Computed values

Al3GaO6 in R3 | DFT-PBEsol | lattice parameter a 4.831 Å | c lattice constant 13.12 Å | ρ 4.635 g/cm^3 | average distance from each atom to its closest neighbor 1.873 Å
TiSi5C6 in P3m1 | DFT-PBE | lattice parameter a 3.124 Å | c lattice constant 15.52 Å | ρ 3.296 g/cm^3 | average distance from each atom to its closest neighbor 1.908 Å
CrCuK4S4 in I222, (001)-plane biaxial strain: +1% | DFT-PBEsol | lattice parameter a 6.055 Å | lattice parameter b 6.640 Å | c lattice constant 12.53 Å | ρ 2.637 g/cm^3 | average distance from each atom to its closest neighbor 2.641 Å | distance from sulfur to the closest atom in its first coordination shell 2.285 Å
Fe2BiLaO6 in R32 | DFT-PBEsol | lattice parameter a 5.461 Å | c lattice constant 13.01 Å | ρ 8.240 g/cm^3 | average distance from each atom to its closest neighbor 2.031 Å
NbSi5C3Ge3 in P3m1, (0001)-plane biaxial strain: +1.2% | DFT-PBE | lattice parameter a 3.513 Å | c lattice constant 18.29 Å | ρ 4.139 g/cm^3 | average distance from each atom to its closest neighbor 2.077 Å | distance from carbon to the closest atom in its first coordination shell 1.859 Å | longest center-to-vertex distance in the C coordination polyhedron 2.101 Å
PbNiLa3O8 in Cmcm | PBE+U | lattice parameter a 6.082 Å | lattice parameter b 17.87 Å | c lattice constant 7.449 Å
Sc4GeAlC2 in P-6m2, -3% axial strain in the [0001] direction | DFT-PBE | lattice parameter a 3.321 Å | c lattice constant 14.12 Å | ρ 3.737 g/cm^3 | average distance from each atom to its closest neighbor 2.454 Å | distance from scandium to the closest atom in its first coordination shell 2.269 Å | longest center-to-vertex distance in the Sc coordination polyhedron 2.272 Å
CuMn2BiTe4 in Cm | DFT-PBE | lattice parameter a 15.10 Å | lattice parameter b 4.521 Å | c lattice constant 7.816 Å | ρ 5.627 g/cm^3 | average distance from each atom to its closest neighbor 2.710 Å | β angle of the conventional unit cell 98.95 °
CrTi2N3 in Immm, (001)-plane biaxial strain: +0.8% | DFT-PBEsol | lattice parameter a 2.981 Å | lattice parameter b 4.210 Å | c lattice constant 8.730 Å | ρ 5.751 g/cm^3 | average distance from each atom to its closest neighbor 2.062 Å | distance from chromium to the closest atom in its first coordination shell 2.065 Å
CdNi2Nd2 in P4/mbm | DFT-PBE | lattice parameter a 7.478 Å | c lattice constant 3.869 Å [expt.: a = 7.509, c = 3.783 Å (single crystal, single-crystal X-ray diffraction)]
ordered Si1.5Ge0.5C in Cm, (001)-plane biaxial strain: +0.75% | DFT-r2SCAN | lattice parameter a 12.19 Å | lattice parameter b 3.318 Å | c lattice constant 8.254 Å | ρ 3.748 g/cm^3 | average distance from each atom to its closest neighbor 1.981 Å | distance from silicon to the closest atom in its first coordination shell 1.876 Å
PbSi2Ge3 in Cm | DFT-PBEsol | lattice parameter a 17.96 Å | lattice parameter b 4.054 Å | c lattice constant 8.225 Å | ρ 5.492 g/cm^3 | average distance from each atom to its closest neighbor 2.444 Å | β angle of the conventional unit cell 103.6 °